[r2SCAN] Ge4O7F (space group Imm2, #44): incompressibility = 197 GPa
[HSE06+D3] SrBi2O4 (space group C2/c, #15): calculated minimum direct band gap = 3.90 eV, mass density = 7.54 g/cc, energy relative to competing phases = 9 meV per atom; vs experiment: SrBi2O4 (C2/m): density 7.392 g/cm³ (from XRD lattice parameters)
[optB86b-vdW] (NH4)3Pb3BiTe4F4 (space group P3m1, #156): average volume per atom = 17.2 A^3/atom
[r2SCAN] NiPtS2 (space group Pmna, #53), temperature: 300: r2SCAN Boltzmann-transport lattice thermal conductivity κ_l along the best-conducting direction at 300 K = 40.28 W/(m K), direction-averaged phonon thermal conductivity of the isotopically pure crystal at 300 K from the Boltzmann transport equation with r2SCAN = 37.32 W/(m K), four-phonon contribution to the total scattering rate of heat-carrying phonons at 300 K (BTE, r2SCAN) = 10.8 %, thermal-conductivity-weighted median phonon mean free path at 300 K from r2SCAN BTE calculations = 145.3 nm, a-axis lattice thermal conductivity at 300 K (r2SCAN, phonon BTE) = 32.52 W/(m K), lattice thermal conductivity along the b axis at 300 K (BTE, r2SCAN) = 35.46 W/(m K)
[r2SCAN+rVV10] (102) Zn2AuGaTe4 surface (space group I-42m, #121): ionisation energy = 5.22 eV
[G0W0@r2SCAN] c-boron monophosphide, start: r²SCAN: smallest vertical quasi-particle gap at the G₀W₀ level with an r²SCAN reference = 4.52 eV, offset of the smallest direct gap above the band gap in G0W0 starting from r2SCAN = 2.38 eV; vs experiment: BP (F-43m): smallest direct gap 4.25 eV (film, photo- and electroreflectance)
[Boltzmann equation in r2SCAN+U] CrHfSbO6 (space group P4_2nm, #102) (remark: without scattering by spins): κ_lat anisotropy ratio (max/min) at 300 K from BTE calculations using r2SCAN with a Hubbard U correction = 1.08, smallest eigenvalue of the κ_lat tensor (r2SCAN+U, T = 300 K) = 17.3 W/(m K), average lattice thermal conductivity at 300 K from the Boltzmann transport equation with r2SCAN+U = 17.77 W/(m K)
[HSE06] CsBaAsSe4 (space group Pnma, #62): calculated band gap = 1.14 eV